First-principles data

crystal, symmetry, system, experimental value, functional, remark, result
wolframite-type MgWO4, P2/c, geometry optimized with r2SCAN, "band gap 4.06 eV (wolframite, direct, optical absorption)", CAM-B3LYP, -, calculated energy gap 8.04 eV
rock-salt YSb, -, -, volume 29.28 Å³/atom (diffraction), revPBE+D3, -, cell volume per atom 28.4 A^3/atom
half-Heusler ErPdBi, -, -, -, PBE0, -, cell volume per atom 24.2 A^3/atom
CeWO4Cl, Pc, r2SCAN+U relaxed structure, -, r²SCAN0, -, calculated energy gap 4.08 eV
NaBa4Sb3O12, Im-3m, -, -, PBEsol, -, high-frequency dielectric constant 4.42
SrHfO3, Pnma, on the r2SCAN structure, "SrHfO3 (Pnma): band gap 6.1 eV (film, spectroscopic ellipsometry)", PBE0, -, calculated energy gap 6.61 eV
R-phase BiFeO3, -, -, -, HSE06, -, calculated minimum direct band gap 3.57 eV
AlAs, -, -, zone-centre TO phonon 364 cm⁻¹ (zincblende), AM05, -, long-wavelength transverse optical (TO) phonon frequency 351 1/cm
rock-salt CsH, Fm-3m, -, -, PBE, -, elastic modulus C33 20.9 GPa; elastic modulus C44 5.7 GPa; elastic modulus C66 5.7 GPa
Mn2SiO4, Pnma, -, "shear modulus 54 GPa (olivine, single crystal, 298 K, isotropic average), Poisson's ratio 0.314 (olivine, single crystal, 298 K, Hill average of single-crystal constants, resonance)", vdW-DF-cx, -, isotropic modulus of rigidity 43.9 GPa; E (polycrystalline average) 118 GPa; orientation-averaged Poisson's ratio 0.340; elastic modulus C11 149 GPa; elastic modulus C12 89.9 GPa; elastic modulus C13 83.8 GPa
Ba4Cu3Ge20, Pm-3n, -, a = 10.676 Å (diffraction), PBE, -, a-axis lattice constant 10.804 angstrom
xenotime YPO4, I41/amd, -, -, B3LYP, the highest of several in any direction, ωLO(Γ) 1176 1/cm
BiTaO4, Pnna, -, "BiTaO4 (P-1): band gap 2.77 eV (powder, UV-visible diffuse reflectance)", HSE06+D3, -, calculated energy gap 4.55 eV
CoB, Pnma, -, -, revPBE+D3, -, formation energy from the elements -0.48 eV per atom
Tl2BiP2S7, C2/c, -, -, SCAN, -, a-axis lattice constant 23.232 angstrom; length of lattice vector b 6.732 angstrom; c lattice constant 18.651 angstrom; β 120.27 °
Fe2BP3O12, P63/m, -, -, HSE06, -, calculated energy gap 4.15 eV
Th3Si2, P4/mbm, -, -, r2SCAN, -, total magnetic moment per atom 0.00 μB per atom
cubic KMnF3, -, -, "bulk modulus 64.89 GPa (perovskite, single crystal, 298 K, adiabatic, ultrasonic pulse)", HSE06, -, B0 66 GPa
rutile ZnF2, -, -, "formation enthalpy -764.4 kJ/mol (298 K, fluorine bomb calorimetry)", r²SCAN-L, -, formation energy from the elements -2.44 eV per atom
CdI2-type CoBr2, -, -, a = 3.69 Å, r²SCAN+D3, D3 may have made this false, a-axis lattice constant 3.723 angstrom; c lattice constant 6.087 angstrom
cooperite (PtS), -, -, "a = 3.47, c = 6.12 Å (cooperite)", r2SCAN, -, a-axis lattice constant 3.503 angstrom; c lattice constant 6.121 angstrom
Bi4Si3O12, I-43d, -, -, BEEF-vdW, -, formation energy from the elements -2.03 eV per atom
monoclinic Li2CO3, -, -, "a = 8.361, b = 4.977, c = 6.196 Å (298 K, neutron powder diffraction, on the paper's own axes)", HSE06, -, a-axis lattice constant 8.287 angstrom; length of lattice vector b 4.962 angstrom; c lattice constant 6.262 angstrom; β 114.10 °
Ba6SbB3S12, P21/c, -, "volume 25.59 Å³/atom (293 K, diffraction)", RPBE, it relaxed far from the starting structure, cell volume per atom 28.2 A^3/atom